First-principles data

Compound	Symmetry	expt.	Functional	Bulk modulus B [GPa]
ordered HgSn0.5Si0.5As2	I-4	-	r²SCAN+rVV10	64
Ni7Ta2	C2/m	-	DFT-r2SCAN	240
Al3Co4Si	P4/mmm	-	DFT-r2SCAN	202
InMgPSe	R3m	-	r²SCAN+rVV10	60
Mo2Ti2V	R-3m	-	DFT-r2SCAN	170
Cu2HgSeSnTe3	Cm	-	r²SCAN+rVV10	54
In31RuSb32	P-43m	-	r²SCAN+rVV10	47
SrSi2	P-3m1	SrSi2 (SrSi2 type, P4332): bulk modulus 50.3 GPa	r²SCAN+rVV10	62
LiNbO3-type magnesium metatitanate	-	MgTiO3 (R-3): bulk modulus 161 GPa (single crystal, high-pressure single-crystal X-ray diffraction)	r²SCAN+U	178
CdCu2S3SeSn	Cm	-	r²SCAN+rVV10	72
InNTi2 MAX phase	-	-	DFT (LDA)	158
Zr3AsTe3	P21/m	-	DFT-PBEsol	63
Pd13Te2	P-1	-	DFT-r2SCAN	159
InTi2W	P4/mmm	-	r²SCAN+rVV10	150
CHfZr	Imma	-	DFT-r2SCAN	142
CaTi4Rh5	P4/mmm	-	DFT-r2SCAN	145
NZr4	Cmce	-	DFT-r2SCAN	118
Ag5Ga	C2/m	-	r²SCAN+rVV10	109
Cu6HfSi2	P4/mmm	-	DFT-r2SCAN	160
BaCuScTe3	Cmcm	-	DFT-r2SCAN	42
AuPd6Zn	C2/m	-	DFT-r2SCAN	174
Al2FeLi3O6	C2/m	-	DFT-r2SCAN	147
Ga5La2Zn3	Ibam	-	DFT-r2SCAN	79
Ir4BeAl3	P4/mmm	-	DFT-r2SCAN	257